Calculated properties

With r²SCAN, we obtain for Pt3PbSn5 (space group Cmce, No. 64) a formation energy per atom of -0.39 eV/atom.

With the study of a defect in HSE06 (with r2SCAN's lattice and size correction), we obtain for Si on P's site in chalcopyrite ZnGeP2 (space group I-42d) an EC − ED (HSE06) of 1.90 eV, an acceptor transition level of the defect above the valence band maximum (HSE06) of 0.53 eV and a deepest defect energy level above the VBM or below the CBM, whichever is closer (DFT-HSE06) of 0.53 eV.

Calculations on Sc5Ta2N5 (space group I4/mmm, No. 139) with r²SCAN yield a total magnetic moment per atom of 0.00 Bohr magnetons per atom.

Calculations on GdNi4Al (space group Cmmm, No. 65) with r²SCAN yield a maximum on-site magnetic moment of 7.04 μ_B, a volume magnetization μ0M of 0.99 T, a magnitude of the spin polarization at the Fermi level of 22 % and an energy change from FM to the most stable non-FM ordering of 6 meV per magnetic atom.

Calculations on HoAlO3 perovskite with r²SCAN yield a mean atomic volume of 10.1 Å3/atom. In the lab, it shows a volume of 10.16 Å³/atom (diffraction).

With r²SCAN, we obtain for LiFeIr3Al(0001) surface (space group P3m1, No. 156) a surface energy σ of 2.51 J m⁻².

With r2SCAN, against HSE06's band edges, we obtain for the Al_Si defect in Ba3In8Al6Si6O35F2 (space group C2, No. 5) a donor transition level below the conduction band minimum of 3.31 eV, an acceptor ionization energy of 0.88 eV and an energy separation between the deepest defect level and the nearest band edge of 0.88 eV.

Calculations on Mg14Cd10Zn3Se26 (space group R3m, No. 160) with r²SCAN yield a formation energy per atom of -1.08 eV/atom.

Calculations on Cs2GeSb2 (space group Ibam, No. 72) with r²SCAN yield a mean atomic volume of 44.8 Å3/atom.

Calculations on InGa3Ge2S2(012) surface (space group P222_1, No. 17) with r²SCAN yield a surface energy σ of 0.66 J m⁻².

With r2SCAN+U, we obtain for Ca8Ni15SiO24(O2)8 (space group Cm, No. 8) a G of 33 GPa and a Young's modulus E of 88 GPa.

With r²SCAN, we obtain for PbCeGe2O8 (space group I-4, No. 82) a calculated band gap of 1.29 eV.

With r2SCAN+rVV10, we obtain for the (0001) surface of hcp Cd (space group P63/mmc) a vacuum work function of 3.98 eV. When Cd (P63/mmc) is measured, the work function is 4.1 eV (average value).

Calculations on Zn(OH)Cl (space group P6_3mc, No. 186) with r2SCAN+rVV10 yield a crystallographic density Dx of 3.96 g/cm^3, a signed distance to the hull of all other phases (positive above) of 30 meV per atom and an atomization energy per atom of 3.39 eV/atom.

With r²SCAN, we obtain for Mn2TaAl (space group Fm-3m, No. 225) a formation energy per atom of -0.22 eV/atom.

With r2SCAN, harmonic, we obtain for Dy2O3 (space group Pbcn, No. 60) a r2SCAN frequency of the lowest optical mode at Γ (negative values denote imaginary frequencies) of 74 cm⁻¹, a frequency of the top phonon branch at Γ at the r2SCAN level, ignoring LO-TO splitting of 578 cm⁻¹, a r2SCAN frequency of the softest cell-doubling mode (imaginary shown as negative) of 53 cm⁻¹, a r2SCAN imaginary soft-mode frequency (most negative value, 0 if none) of 0 cm⁻¹, a maximum phonon wavenumber at the r2SCAN level of 609 cm⁻¹ and a centre of gravity of the r²SCAN vibrational density of states of 295 cm⁻¹. In experiments on Dy2O3 (Ia-3), the highest zone-centre phonon is 589 cm⁻¹ (powder, Raman).